First-principles data

rhombohedral InGa2P3 (space group R3, no. 146), under an applied pressure of 1.5 GPa by revPBE → volume 23 Å³/atom
MoFeGa (space group I4mm) by PBEsol (remark: doubtful) → formation energy -0.1 eV/atom
TaSi (space group P63/mmc) by PBE → theoretical band gap 0.0 eV
trigonal ordered Mg0.5Cd0.25Zn0.25O (space group P3m1, no. 156), +1.2% (11-20) biaxial strain by PET-OMat-S (machine-learned potential) → volume 14 Å³/atom
trigonal BaGaGeH (space group P3m1, no. 156) by MACE-MPA-0 (machine-learned potential) → volume 22 Å³/atom
zinc blende tin carbide by LDA → theoretical smallest direct gap 0.950 eV
Sn2Si4CGe5 (space group Cm), at 6 GPa by r²SCAN → lattice constant a 20.12 Å, lattice constant b 3.788 Å, lattice constant c 6.703 Å, density 4.998 g/cm³, mean distance to the nearest neighbour 2.266 Å, shortest distance from Sn to its first shell of neighbours 2.208 Å
cubic indium arsenide (space group F-43m, no. 216), +0.75% uniaxial strain parallel to [111] by PET-OMat-S (machine-learned potential) → volume 30 Å³/atom [measured: unstrained InAs (F-43m): volume 27.79 Å³/atom (diffraction)]
orthorhombic ordered Hf0.6Zr0.4N (space group Immm, no. 71) by r²SCAN → longest distance from N to its first shell of neighbours 2.313 Å
MgZnO2 (space group Cm), -1% biaxial strain in the (100) plane by PBEsol → energy relative to the unstrained cell 1.467 meV/atom, mean in-plane stress, positive in tension -2.002 GPa
monoclinic BeCd2ZnSe4 (space group Pm, no. 6) by PET-MAD-S 1.6 (machine-learned potential) → volume 24 Å³/atom
InGaAl2N4 (space group Pm) by PBE → electron effective mass 0.21 m_e
In3GaSe2S2 (space group P3m1), +1.5% biaxial strain in the (0001) plane by HSE06@PBE → theoretical smallest direct gap 0.997 eV
rhombohedral AgCuBr2 (space group R3m, no. 160), +1.5% uniaxial strain parallel to [0001] by PET-OMAD-S (machine-learned potential) → volume 25 Å³/atom
tetragonal tungsten triselenide (WSe3) (space group P4/nmm, no. 129) by PBEsol → formation energy 0.2 eV/atom
orthorhombic W2MoCrC4 (space group Pmm2, no. 25), Pmm2 ordering, 44% unlike pairs by r²SCAN → volume 10 Å³/atom